DFT results

Within MACE-MPA-0+D3(BJ) (machine-learned potential), Ba2ZrSnO6 (space group P4/mmm) is found to have an average volume per atom of 14.8 Å³/atom.
Within PET-OMat-S (machine-learned potential), tetragonal BiSn<sub>4</sub>Ga<sub>2</sub>Au<sub>4</sub>Sb (space group No. 111) is found to have an average volume per atom of 25.3 Å³/atom.
The (100) surface of matlockite-type BaFI (space group No. 129) (film thickness 11.5 Å) was studied in RPBE, where its calculated bandgap equals 3.55 eV.
In the lab, Mo2S3Se (alloy, P63/mmc) shows an optical gap of 1.79 eV (1 layer, photoluminescence). monoclinic Mo<sub>2</sub>S<sub>3</sub>Se (space group No. 6) was studied in HSE06@PBE, where its calculated bandgap equals 1.31 eV.
C49 TiSi2 (space group Cmcm) was studied in revPBE, where its average DOS within approximately ±0.2 eV of the Fermi level equals 0.264 states/eV per atom.
Within DFT-LDA, a sheet of BiSbSe3 is found to have a conduction band minimum below the vacuum level of 5.40 eV.
Within PBE+D3(BJ), a tungsten substitutional on molybdenum in hexagonal MoTaS<sub>4</sub> (space group No. 187) (1 out of 4) is found to have a substitution energy of 0.14 eV.
Within SCAN, cubic ScTh<sub>3</sub>As<sub>4</sub> (space group No. 221) is found to have an average volume per atom of 25.8 Å³/atom.
Within DFT (PBE), TaNb2N3 (space group P-6m2) is found to have an average DOS within approximately ±0.4 eV of the Fermi level of 0.107 states/eV per atom.
orthorhombic W<sub>3</sub>Ti (space group No. 65) was studied in DFT (PBEsol), where its average DOS within approximately ±0.2 eV of the Fermi level equals 0.763 states/eV per atom.
When LaSb (Fm-3m) is measured, the formation enthalpy is -261.1 kJ/mol (300 K, direct-reaction isoperibol calorimetry). Within DFT (PBEsol), rock-salt LaSb (space group Fm-3m) is found to have a ΔH<sub>f</sub> of -1.25 eV atom⁻¹.
The (010) surface of Sc2AlIn3N6 (space group C2/m) (9.5 Å film) was studied in PET-MAD-S 1.6 (machine-learned potential), where its surface energy per unit area equals 2.03 J m-2.
Within DFT (PBE), the (010) surface of monoclinic NiIrGe<sub>2</sub> (space group No. 11) (film thickness 7.2 Å) (remark: doubtful: it includes the strain energy of another functional's geometry) is found to have a surface energy per unit area of 1.51 J m-2.
Within DFT (PBE), a neutral silicon-on-tantalum antisite defect (8-fold site) in hexagonal pentatantalum trisilicide (space group No. 193) (32-atom supercell) is found to have an average outward breathing displacement of the defect's nearest neighbours of -0.025 Å and a maximum change in position of a host atom of 0.139 Å.
Within rVV10, monoclinic BiSnSbTe<sub>4</sub> (space group No. 12) (remark: doubtful: the gap is so narrow that the bands may be inverted) is found to have a directionally averaged hole effective mass (harmonic mean) of 0.081 mₑ.
The (11-20) surface of rhombohedral AlGaPSb (space group No. 160) (film thickness 8.2 Å) was studied in DFT (PBEsol), where its surface energy per unit area equals 0.61 J m-2.
Within revTPSS, a neutral tantalum-on-tungsten antisite defect in hexagonal W<sub>2</sub>TaC<sub>3</sub> (space group No. 187) (24-atom supercell) is found to have an average DOS within approximately ±0.4 eV of the Fermi level of 0.432 states/eV per atom.
A slab cut parallel to the (110) plane of copper (≈9 Å thick, Cu → Pd substitution at the outermost Cu sites) was studied in DFT (r2SCAN), where its work function Φ equals 4.74 eV.
Experimentally, bulk Ag (Fm-3m) has a band gap of 0 eV (a metal, no gap). The (001) surface of cubic silver (space group No. 225) (film thickness 18.2 Å) was studied in DFT (PBEsol), where its calculated bandgap equals 0.00 eV.
Within DFT (PBE), rhombohedral Al<sub>3</sub>GaMg<sub>2</sub>O<sub>8</sub> (space group No. 166) (remark: doubtful) is found to have a directionally averaged hole effective mass (harmonic mean) of 2.340 mₑ.
Within hybrid DFT (HSE06), a niobium substitutional on titanium in tetragonal hafnium titanate (space group No. 119) (1-in-5 doping, with -1.6% equibiaxial strain parallel to (001)) (remark: doubtful) is found to have a total magnetic moment per cell of 0.500 μ_B and a largest on-site spin moment of 0.138 μ_B.
A phosphorus substitutional on selenium in orthorhombic Sn<sub>2</sub>S<sub>3</sub>Se (space group No. 44) (1 out of 4) was studied in DFT (PBE), where its calculated largest spacing between adjacent energy levels near the Fermi level equals 0.260 eV and its calculated energy gap between occupied and unoccupied states equals 0.000 eV.
orthorhombic In<sub>2</sub>BrI (space group No. 38) was studied in DFT (PBEsol), where its ΔH<sub>f</sub> equals -0.65 eV atom⁻¹.
orthorhombic MoSi<sub>2</sub>C<sub>3</sub> (space group No. 44) was studied in PET-OMat-S (machine-learned potential), where its average volume per atom equals 11.3 Å³/atom.